DFT results

AuCu3Sn4 (space group P-3m1), -0.5% uniaxial strain along [11-20] / r²SCAN / lattice constant a: 4.203 Å / lattice constant c: 10.31 Å / density: 9.120 g/cm³ / mean distance to the nearest neighbour: 2.620 Å / shortest distance from Sn to its first shell of neighbours: 2.700 Å / longest distance from Sn to its first shell of neighbours: 2.835 Å
rhombohedral rhenium triboride (ReB₃) (space group No. 166), -3% equibiaxial strain in (0001) / r²SCAN / lattice constant a: 5.021 Å / lattice constant c: 9.644 Å / density: 10.35 g/cm³ / mean distance to the nearest neighbour: 1.799 Å / shortest distance from B to its first shell of neighbours: 1.655 Å / longest distance from B to its first shell of neighbours: 1.712 Å
monoclinic NiIrGe₂ (space group No. 14), -1.5% equibiaxial strain in (001) / r²SCAN / lattice constant a: 6.748 Å / lattice constant b: 6.025 Å / lattice constant c: 5.601 Å / density: 11.56 g/cm³ / mean distance to the nearest neighbour: 2.390 Å / shortest distance from Ge to its first shell of neighbours: 2.353 Å
trigonal HfZr₄Se₅Te₅ (space group No. 156), +1.5% [11̄00] uniaxial strain / r²SCAN+rVV10 / lattice constant a: 3.928 Å / lattice constant c: 32.39 Å / density: 6.101 g/cm³ / mean distance to the nearest neighbour: 2.774 Å / shortest distance from Te to its first shell of neighbours: 2.866 Å / longest distance from Te to its first shell of neighbours: 2.930 Å
C12H4I4O2S4 (space group P-1), -0.5% biaxial strain in the (100) plane / r²SCAN+rVV10 / lattice constant a: 6.885 Å / lattice constant b: 7.388 Å / lattice constant c: 9.695 Å / density: 3.168 g/cm³ / mean distance to the nearest neighbour: 1.426 Å / shortest distance from O to its first shell of neighbours: 1.239 Å; vs experimental value: C12H4I4O2S4 (P-1): a = 7.1, b = 7.729, c = 9.751 Å (single crystal, 300 K, synchrotron single-crystal X-ray diffraction, on the paper's own axes)
AuCu2In2 (space group I4mm) / r²SCAN / lattice constant a: 3.167 Å / lattice constant c: 17.71 Å / density: 10.36 g/cm³ / mean distance to the nearest neighbour: 2.695 Å
trigonal Ga₄NP₃ (space group No. 156) / r²SCAN / lattice constant a: 3.697 Å / lattice constant c: 12.15 Å / density: 4.457 g/cm³ / mean distance to the nearest neighbour: 2.204 Å
hexagonal YAuO₂ (space group No. 194) / PBEsol / lattice constant a: 3.533 Å / lattice constant c: 11.96 Å / density: 8.163 g/cm³ / mean distance to the nearest neighbour: 2.071 Å / shortest distance from Y to its first shell of neighbours: 2.265 Å / longest distance from Y to its first shell of neighbours: 2.265 Å
tetragonal Cs₂MnF₅ (space group No. 123), +0.5% equibiaxial strain in (001) / PBEsol (remark: not the ground state) / lattice constant a: 6.315 Å / lattice constant c: 4.263 Å / density: 4.061 g/cm³ / mean distance to the nearest neighbour: 2.208 Å / shortest distance from Mn to its first shell of neighbours: 1.863 Å / longest distance from Mn to its first shell of neighbours: 1.863 Å; vs experimental value: unstrained Cs2MnF5 (P4/mmm): a = 6.42, c = 4.229 Å (298 K, X-ray diffraction)
tetragonal SrAu₂Zn₂ (space group No. 129) / r²SCAN / lattice constant a: 4.527 Å / lattice constant c: 10.37 Å / density: 9.568 g/cm³ / mean distance to the nearest neighbour: 2.753 Å
triclinic C₁₂H₁₆Cl₄N₂O₆Pt (space group No. 2), under 4 GPa pressure / r²SCAN+D3(BJ) / lattice constant a: 6.679 Å / lattice constant b: 7.868 Å / lattice constant c: 8.296 Å / density: 2.704 g/cm³ / mean distance to the nearest neighbour: 1.222 Å / shortest distance from C to its first shell of neighbours: 1.077 Å; vs experimental value: C12H16Cl4N2O6Pt (P-1): a = 6.955, b = 8.519, c = 8.979 Å (173 K, X-ray diffraction, on the paper's own axes)
tetragonal LuGa₂Al₂ (space group No. 139), +1% equibiaxial strain in (001) / r²SCAN / lattice constant a: 4.099 Å / density: 6.603 g/cm³ / mean distance to the nearest neighbour: 2.618 Å / shortest distance from Ga to its first shell of neighbours: 2.404 Å / longest distance from Ga to its first shell of neighbours: 2.573 Å / strain normal to the (001) plane: -0.816 %
monoclinic Sr₂BiSbO₄BrCl (space group No. 6) / HSE06 / lattice constant a: 7.016 Å / lattice constant b: 4.212 Å / lattice constant c: 7.814 Å / density: 5.083 g/cm³ / mean distance to the nearest neighbour: 2.326 Å / β of the conventional cell: 104.1 °
epsilon1-tricopper germanide, +0.8% [010] uniaxial strain / r²SCAN / lattice constant a: 4.169 Å / lattice constant b: 5.280 Å / lattice constant c: 4.512 Å / density: 8.804 g/cm³ / mean distance to the nearest neighbour: 2.568 Å / shortest distance from Ge to its first shell of neighbours: 2.565 Å; vs experimental value: Cu3Ge (Pmmn): a = 4.2 Å (on the paper's own axes)
hexagonal Co₄PdNi (space group No. 187) / r²SCAN / lattice constant a: 2.551 Å / lattice constant c: 12.26 Å / density: 9.628 g/cm³ / mean distance to the nearest neighbour: 2.451 Å
tetragonal La₂Pt₄InSi₃ (space group No. 115), -1% equibiaxial strain in (001) / r²SCAN / lattice constant a: 4.291 Å / lattice constant c: 10.41 Å / density: 10.89 g/cm³ / mean distance to the nearest neighbour: 2.632 Å / shortest distance from In to its first shell of neighbours: 2.644 Å / longest distance from In to its first shell of neighbours: 2.644 Å